Calculated properties

| Formula | Symmetry | System | measured | Method | Remark | net spin moment [μB per atom] |
|---|---|---|---|---|---|---|
| Fe3Ni2 | C2/m | -2.25% uniaxial strain along [001] | unstrained Fe0.6Ni0.4 (alloy, Fm-3m): saturation moment per atom 1.673 μB (5 K, SQUID magnetometry) | PBE | - | 1.79 |
| orthorhombic HfNiSi₄Zr | #63 | - | - | PBE | - | 0.00 |
| Hf2MoVO8 | Cmm2 | - | - | PBEsol | - | 0.25 |
| orthorhombic CoFe₂MnPt₈ | #25 | same cell size and shape as MnFe₂CoNi₈ | - | PBE | - | 0.96 |
| CoNi | P63/mmc | - | Co0.5Ni0.5 (alloy, fcc, Fm-3m): saturation moment per atom 1.173 μB (298 K) | BLYP | - | 1.17 |
| trigonal Br₂V | #164 | - | - | LDA+U | not the ground state | 1.00 |
| triclinic Co₂Cu₃Ir₂Ni | #1 | (001)-plane biaxial strain: +1.6%, cell clamped out of plane | - | PBE | - | 0.57 |
| MnFe2Co2 | Imm2 | -1% uniaxial strain along [100] | - | PBEsol | doubtful | 0.38 |
| trigonal AsMnPV | #156 | at 6 GPa | - | rSCAN | - | 0.46 |
| cubic Ag₃CdNiSe₄ | #215 | - | - | LDA | - | 0.04 |
| K2NaCrF6 | Fm-3m | - | - | PW91 | - | 0.30 |
| MnPS3 | C2/m | +1.6% biaxial strain in the (001) plane | - | HSE06 | - | 0.00 |
| orthorhombic CoFeNiPd | #47 | - | CoFeNiPd (alloy, Fm-3m): saturation moment per atom 1.453 μB (50 K, isothermal magnetization) | r2SCAN | - | 1.45 |
| ilmenite NiO₃Ti | - | -1.2% axial strain in the [1-100] direction | unstrained NiO3Ti (R-3): saturation moment per atom 0.446 μB (in a saturating field, 1.5 K, pulsed-field magnetisation) | PBE+U | - | 0.40 |
| trigonal CNTiW | #156 | - | - | LDA | - | 0.00 |
| NiWO4 | P2/c | spins alternating (100) planes | - | vdW-DF | - | 0.00 |